Measurements on unstrained Zr5CuSn3 (P63/mcm) find a = 8.6, c = 5.868 Å (X-ray diffraction). At the DFT-PBEsol level, Zr₅CuSn₃ in P6₃/mcm (-1% uniaxial strain along [11-20]) shows a unit-cell parameter c of 5.816 Å, a density of 7.942 g cm⁻³, an average nearest-neighbor distance of 2.801 Å, a minimum distance from Sn to its nearest neighbors of 2.898 Å, a maximum distance from Sn to its first-shell neighbors of 3.090 Å and an average lateral strain of 0.255 %. At the DFT-PBE level, MnN in I-4m2 (-0.75% biaxial strain in the (001) plane) shows an atomic volume of 9.9 A^3/atom. According to DFT-PBE, BaCaIrO₄ in I4mm (remark: doubtful: it includes the strain energy of another functional's geometry) has an E_f of -1.87 eV/atom. At the PBE+U level, RbFeS₂O₈ in P3̄m1 shows an atomic volume of 16.0 A^3/atom. At the DFT-PBEsol level, LiBiZr2S6 in Pmm2 shows an electron effective mass of 0.56 m_e. At the rVV10 level, yttrium monoiodide in P3̄m1 shows a wavenumber of the lowest-lying optical phonon at the Brillouin zone centre (negative if imaginary) of 31.40 cm⁻¹. At the DFT-PBEsol level, CsRbPb₂I₆ in P4/mmm shows an atomic volume of 48.5 A^3/atom. According to DFT-PBE, YInGaN₃ in C2/m (at 12 GPa) has a calculated band gap of 0.98 eV. According to DFT (LDA), a 2D sheet of GeSb₂SeTe₃ (+3.6% uniaxial strain in its plane, at right angles to a shortest lattice vector) (remark: doubtful) has an E_vac − E_VBM of 5.78 eV. At the DFT-PBE level, Sr₂HfTiO₆ in Amm2 (+1.5% biaxial strain in the (100) plane) shows a maximum distance from Sr to its first-shell neighbors of 3.322 Å and an out-of-plane strain ε⊥ for the (100) orientation of -0.858 %. At the GW (G0W0 from PBE) level, Na₂AuP in Cmcm (+1% uniaxial strain along [001]) shows a calculated min. direct gap of 0.582 eV. At the DFT-PBE level, VNb3N4 in R-3m shows an electronic density of states near the Fermi level (within about 0.2 eV) of 0.622 states/eV per atom. According to DFT-PBE, PdCo₃Ge₂Si₂ in Pm has an atomic volume of 13.4 A^3/atom. According to DFT-HSE06, PtMoSe3Te in P3m1 has a calculated band gap of 0.00 eV. According to DFT-PBE, Hf₃ZrC₂N₂ in Pm (+1% uniaxial strain along [001]) has an electronic density of states near the Fermi level (within about 0.2 eV) of 0.252 states/eV per atom. At the DFT-r2SCAN level, ordered Sn₀.₂₅Si₀.₇₅ in P3m1 shows an E_f of 0.15 eV/atom. At the mBJ level, zirconium dioxide in P4₂/nmc (-3.6% biaxial strain in the (110) plane, other dimensions held) (remark: doubtful) shows a hole conductivity effective mass (directional harmonic mean) of 1.259 m_e. In the lab, GaSb (cubic, F-43m) shows a density of 5.61 g/cm³. According to DFT-PBE, 2H-gallium antimonide has a density of 5.302 g cm⁻³, an average nearest-neighbor distance of 2.687 Å, a unit-cell parameter a of 4.380 Å, a unit-cell parameter c of 7.220 Å and a mean distance between the antimony site and the 4 closest atoms of 2.691 Å. According to DFT-PBE, FePtNi in P3m1 (-1.5% biaxial strain in the (0001) plane) has an out-of-plane strain ε⊥ for the (0001) orientation of 1.069 %. According to DFT-PBE, orthorhombic tridymite (silica) in C222₁ (-1.5% uniaxial strain along [010]) (remark: doubtful) has a hole conductivity effective mass (directional harmonic mean) of 2.170 m_e. At the vdW-DF-C09 level, Ni₃Ag₂Cu₃Al₄ in P3m1 (on the lattice of Ni3Ag2Cu3In4) shows an electronic density of states near the Fermi level (within about 0.4 eV) of 0.455 states/eV per atom. At the DFT-PBE level, Li2CoMn3O8 in R-3m (+3% uniaxial strain along [11-20], other dimensions held) shows a maximum site-projected spin moment of 2.280 μB, an E(ε) − E(0) of 6.457 meV/atom and a uniaxial tensile stress (negative in compression) of 7.001 GPa. At the DFT (LDA) level, Pd₃P in I4̄ shows an E_f of -0.49 eV/atom. At the MACE-MPA-0 (machine-learned potential) level, Co₂HfV₂ in I4/mmm shows an E_f of 0.04 eV/atom.